DFT results

Experimentally, ScCrO3 (Pnma) has an ordered moment of 2.7 μB (for Cr, 1.5 K, neutron powder diffraction). ScCrO3 in R3c, No. 161 was studied in hybrid DFT (HSE06), where its site magnetic moment (max.) equals 2.42 μB, its spontaneous magnetization equals 0.00 T and its magnetic energy difference ΔE = E_other − EFM (lowest-energy other order) equals -6 meV per magnetic atom. The (1 0 1) facet of Sr2HgBi in P4/mmm, No. 123 was studied in r2SCAN+rVV10, where its surface energy γ equals 0.70 J m⁻². Within r2SCAN+U+rVV10, Ti4Ge7TcF32 in P1, No. 1 is found to have a density ρ of 3.85 g/cm^3 and a ΔE vs. competing phases of 49 meV per atom. Cs2AgVSe4 in Fddd, No. 70 was studied in r2SCAN+rVV10, where its shear modulus equals 6 GPa and its tensile modulus equals 15 GPa. The (0 0 1) facet of HfCd in P4mm, No. 99 was studied in DFT (r2SCAN), where its surface energy γ equals 0.94 J m⁻². Within DFT (r2SCAN), the (2 1 1) facet of cubic antiperovskite La3AlN is found to have a surface energy γ of 1.01 J m⁻². Within DFT (r2SCAN), the (0 0 1) facet of EuCo2B2 in I4/mmm, No. 139 (remark: on (001), nearest to B and Eu) is found to have a CH4 dissociated-state energy with the fragments next to each other (r2SCAN meta-GGA) of -0.77 eV. Within DFT (r2SCAN), MoPd2 in Immm is found to have a density ρ of 11.55 g/cm^3, a ΔE vs. competing phases of -11 meV per atom, an E_coh per atom of 4.69 eV per atom and a N(EF) of 0.67 per eV per atom. LiTi6Nb12C15S6 in P-31m, No. 162 was studied in DFT (r2SCAN), where its density ρ equals 5.82 g/cm^3, its ΔE vs. competing phases equals 47 meV per atom, its E_coh per atom equals 6.89 eV per atom and its N(EF) equals 0.36 per eV per atom. Within DFT (r2SCAN), Cu6Mg3Zn4Al4Se16 in P1, No. 1 is found to have a density ρ of 4.71 g/cm^3, a ΔE vs. competing phases of 34 meV per atom and an E_coh per atom of 3.52 eV per atom. BeSi4O9 in C2 was studied in HSEsol, where its E_form equals -2.97 eV per atom. Within rev-vdW-DF2, Ba4O3 in R-3m, No. 166 is found to have a sliding energy barrier of 0.54 meV/Å^2 and an energy barrier for interlayer sliding at the more resistant gap if two exist of 0.54 meV/Å^2. Within DFT (r2SCAN), BaSc35As25S10 in Pmm2, No. 25 is found to have a density ρ of 4.51 g/cm^3 and a ΔE vs. competing phases of 29 meV per atom. Within hybrid DFT (HSE06), In2Ga3AlAs6 in Pc, No. 7 is found to have a theoretical Eg of 1.26 eV. NdSiTe in P4/nmm was studied in r2SCAN+rVV10, where its V/N equals 26.4 Å³/atom. K3AuO2 in P41212 was studied in DFT (r2SCAN), where its density ρ equals 4.49 g/cm^3, its ΔE vs. competing phases equals -101 meV per atom and its E_coh per atom equals 3.11 eV per atom. Within DFT (r2SCAN), the (10-11) surface of IrSn4 in P3121 is found to have a surface energy γ of 0.68 J m⁻². Within DFT (r2SCAN), Mn17Ge3As4 in P4mm, No. 99 is found to have a site magnetic moment (max.) of 3.97 μB, a spontaneous magnetization of 0.15 T, a magnitude of the spin polarisation P at the Fermi energy of 30 % and a magnetic energy difference ΔE = E_other − EFM (lowest-energy other order) of -105 meV per magnetic atom. Within DFT (r2SCAN), TiNb2O3 in P4/mmm is found to have a V/N of 12.1 Å³/atom. Within DFT (r2SCAN), Tm3NiAl3Si2 in P-62m, No. 189 is found to have an E_form of -0.79 eV per atom. TaO(AsO4) in Cc was studied in r2SCAN+D4, where its magnetic moment equals 0.00 μB per atom. Within DFT (r2SCAN), the (0 1 3) facet of KSc3O5 in Pnma, No. 62 is found to have a surface energy γ of 0.84 J m⁻². LiAlGeSiN4 in Pc, No. 7 was studied in G0W0@r2SCAN (with r2SCAN's spin-orbit coupling added), where its theoretical minimum direct gap minus fundamental gap from G0W0 with spin-orbit coupling equals 0.30 eV. Within hybrid DFT (HSE06), Ca3Cd2As2Se2 in R-3m is found to have a theoretical minimum direct energy gap of 1.96 eV. Within hybrid DFT (HSE06), In2GaAlP4 in I-4 is found to have a theoretical minimum direct energy gap of 2.33 eV. HgBe3Br6 in R-3 was studied in r2SCAN+rVV10, where its magnetic moment equals 0.00 μB per atom. Within r2SCAN+rVV10, La27As22Te7 in C2/m, No. 12 (spin polarization neglected) is found to have a density ρ of 5.93 g/cm^3, an E_coh per atom of 5.36 eV per atom and a N(EF) of 0.085 per eV per atom. Ba2Pt in Pnma was studied in r2SCAN+rVV10, where its density ρ equals 7.41 g/cm^3, its ΔE vs. competing phases equals 71 meV per atom, its E_coh per atom equals 4.12 eV per atom and its N(EF) equals 0.91 per eV per atom. Within DFT-PBEsol, NaZr8In4Al2N4 in Pmm2, No. 25 is found to have a shear modulus of 36 GPa and a tensile modulus of 91 GPa. SrHPO4 in P212121 was studied in HSE06 with spin-orbit coupling where it matters, over all directions, where its electron band mass equals 0.49 m_0. ZnBe2O3 in Cmc21 was studied in DFT (r2SCAN), where its CB to CB+1 separation ΔE at the CBM k-point equals 3.64 eV, its closest approach in energy of the top valence band to the next lower band around the VBM equals 0.00 eV, its minimum eigenvalue of the hole effective-mass tensor equals 0.93 m_0, its largest principal effective mass of holes equals 6.94 m_0, its absolute VBM offset between spin channels equals 0.00 eV and its energy separation to the next band at the valence band maximum equals 0.05 eV. Within r2SCAN+U, a neutral O monovacancy in Ca3Fe2Si3O12 garnet (oxygen chemical potential at its upper limit) is found to have an E_form of 5.23 eV.